DFT results

MgIn₂SiSe₆ in No. 148
functional: PBEsol
average volume per atom: 23.0 Å^3/atom

C₈H₁₄O₄ in No. 1, (010)-plane biaxial strain: +0.5%
functional: MACE-MPA-0+D3(BJ) (machine-learned potential)
remark: doubtful: it relaxed to a cell whose proportions differ from the given one's by over 8%
average volume per atom: 9.1 Å^3/atom
lab value: unstrained C8H14O4 (P1): volume = 8.53 Å³/atom (296 K, diffraction)

Mn2B in Fddd, -1.5% biaxial strain in the (100) plane
functional: r2SCAN
average volume per atom: 8.4 Å^3/atom
lab value: unstrained Mn2B (I4/mcm): volume = 9.29 Å³/atom (diffraction)

SrCd3Al2 in P6/mmm
functional: r2SCAN
average volume per atom: 23.5 Å^3/atom

C₆Al₂Cl₁₀N₂S₄ in No. 2
functional: r²SCAN+D3(BJ)
average volume per atom: 21.8 Å^3/atom
lab value: volume = 22.63 Å³/atom (293 K, diffraction)

Sr₃TiAl₂O₉ in No. 164
functional: GAM
average volume per atom: 11.7 Å^3/atom

Mo₅Ni₂ in No. 12, under 9 GPa
functional: CHGNet 0.3.0 (machine-learned potential)
remark: doubtful: it relaxed to a cell whose proportions differ from the given one's by over 8%
average volume per atom: 13.9 Å^3/atom

CdF₂ (cadmium(II) fluoride) in No. 62, (010)-plane biaxial strain: +2%
functional: SevenNet-l3i5+D3(BJ) (machine-learned potential)
average volume per atom: 12.7 Å^3/atom
lab value: unstrained CdF2 (Fm-3m): volume = 13.03 Å³/atom (diffraction)

La₆P₂SbAs₃ in No. 8
functional: r2SCAN
average volume per atom: 30.0 Å^3/atom

Co₃PdPtNi₃ in No. 69
functional: EAM (force field)
average volume per atom: 11.9 Å^3/atom

AgCuAl2S4 in I-42m, at 10 GPa
functional: r2SCAN
average volume per atom: 17.8 Å^3/atom

Rb2Ag2TiSe4 in C222
functional: PBEsol
average volume per atom: 27.8 Å^3/atom

Cs₃Tl₂GaO₆ in No. 12, (010)-plane biaxial strain: +1.5%
functional: PBEsol
average volume per atom: 17.0 Å^3/atom

TaVSSe₃ in No. 156
functional: r²SCAN+rVV10
remark: doubtful
average volume per atom: 20.8 Å^3/atom

Ag₃SCl₂ in No. 71
functional: vdW-DF-cx
average volume per atom: 19.7 Å^3/atom

Ag₂GeS₃ in No. 36, [010] axis strained uniaxially by -1.2%
functional: r2SCAN
average volume per atom: 22.3 Å^3/atom
lab value: unstrained Ag2GeS3 (Cmc21): volume = 22.06 Å³/atom (diffraction)